| Compound | Space group | Case | Functional | Remark | Result | experiment |
|---|---|---|---|---|---|---|
| Li2PbCrO4 | I-42m | - | LC-ωPBE | - | maximum spin magnetic moment on a single atom 1.625 μB | - |
| double perovskite Sr2CoWO6 | I4/m | - | DFT (r2SCAN) | - | maximum spin magnetic moment on a single atom 2.677 μB | Sr2CoWO6 (P21/c): ordered moment = 2.35 μB (powder, for Co, 4 K, neutron diffraction) |
| NaCuMnSe2 | Cm | -0.8% (001) biaxial strain | DFT (r2SCAN) | - | maximum spin magnetic moment on a single atom 4.239 μB; strain energy per atom 0.894 meV per atom; mean in-plane stress σ∥ (positive = tensile) -0.824 GPa | - |
| TlCrO2Cl2 | Pmm2 | ferromagnetic (010) planes stacked antiferromagnetically | hybrid DFT (HSE06) | - | maximum spin magnetic moment on a single atom 2.654 μB | - |
| Y2Mn2Ga2C | C2/m | - | optB88-vdW | doubtful: the result may owe much to the strain of another method's geometry | maximum spin magnetic moment on a single atom 1.977 μB | - |
| Sr3MgFe2O9 | P-3m1 | biaxially strained by -4.5% in the (0001) plane, cell otherwise fixed | PBEsol+U | - | maximum spin magnetic moment on a single atom 2.889 μB | - |
| MgMnCoPt | P-43m | - | DFT-PBEsol | doubtful: the result may have an error that comes from the set-up or the analysis | maximum spin magnetic moment on a single atom 3.064 μB | - |
| CsTiSe2 | C2/c | -1% (100) biaxial strain | LAK | - | maximum spin magnetic moment on a single atom 0.885 μB | - |